{"compound": "Sc6Ni2Sn", "space_group": "Immm, orthorhombic", "method": "DFT-r2SCAN", "mean atomic volume [A^3/atom]": 20.5}
{"compound": "Na3ScPa2Te6", "space_group": "C2/m, monoclinic", "method": "r2SCAN+rVV10", "mean atomic volume [A^3/atom]": 30.4}
{"compound": "Sr6FeIr2O12", "space_group": "C2/m, monoclinic", "method": "r2SCAN+U", "mean atomic volume [A^3/atom]": 13.8}
{"compound": "NdAuSn", "space_group": "P63mc, hexagonal", "method": "DFT-r2SCAN", "mean atomic volume [A^3/atom]": 25.0}
{"compound": "Rb3HgF6", "space_group": "P21/c, monoclinic", "method": "DFT-r2SCAN", "mean atomic volume [A^3/atom]": 20.6}
{"compound": "La2RuPt3P4", "space_group": "P-4m2, tetragonal", "method": "DFT-r2SCAN", "mean atomic volume [A^3/atom]": 17.7}
{"compound": "La2YPd2AgIn3", "space_group": "Amm2, orthorhombic", "method": "DFT-r2SCAN", "mean atomic volume [A^3/atom]": 23.9}
{"compound": "Rb2ScPaSe4", "space_group": "P2/m", "method": "r2SCAN+rVV10", "mean atomic volume [A^3/atom]": 28.9}
{"compound": "Zr3Cu4Al2", "space_group": "C2/m, monoclinic", "method": "DFT-r2SCAN", "mean atomic volume [A^3/atom]": 16.4}
{"compound": "Li8Sb2Po", "space_group": "Immm", "method": "DFT-r2SCAN", "mean atomic volume [A^3/atom]": 19.7}
{"compound": "Rb4Au6S5", "space_group": "P-62c, hexagonal", "method": "r2SCAN+rVV10", "mean atomic volume [A^3/atom]": 27.8, "experimental value": "volume 28.63 Å³/atom (diffraction)"}
{"compound": "Zr2Co4P3", "space_group": "P-62m, hexagonal", "method": "DFT-r2SCAN", "mean atomic volume [A^3/atom]": 12.7, "experimental value": "volume 12.90 Å³/atom (diffraction)"}
{"compound": "RaSrAmSbO6", "space_group": "P-1, triclinic", "method": "DFT-r2SCAN", "mean atomic volume [A^3/atom]": 15.5}
{"compound": "NaPbCl3", "space_group": "Cmcm, orthorhombic", "method": "r2SCAN+rVV10", "mean atomic volume [A^3/atom]": 26.6}
{"compound": "Ti4Rh2Zn3", "space_group": "C2/m, monoclinic", "method": "DFT-r2SCAN", "mean atomic volume [A^3/atom]": 15.0}
{"compound": "Y3PdPt8", "space_group": "R3m, rhombohedral", "method": "DFT-r2SCAN", "mean atomic volume [A^3/atom]": 18.1}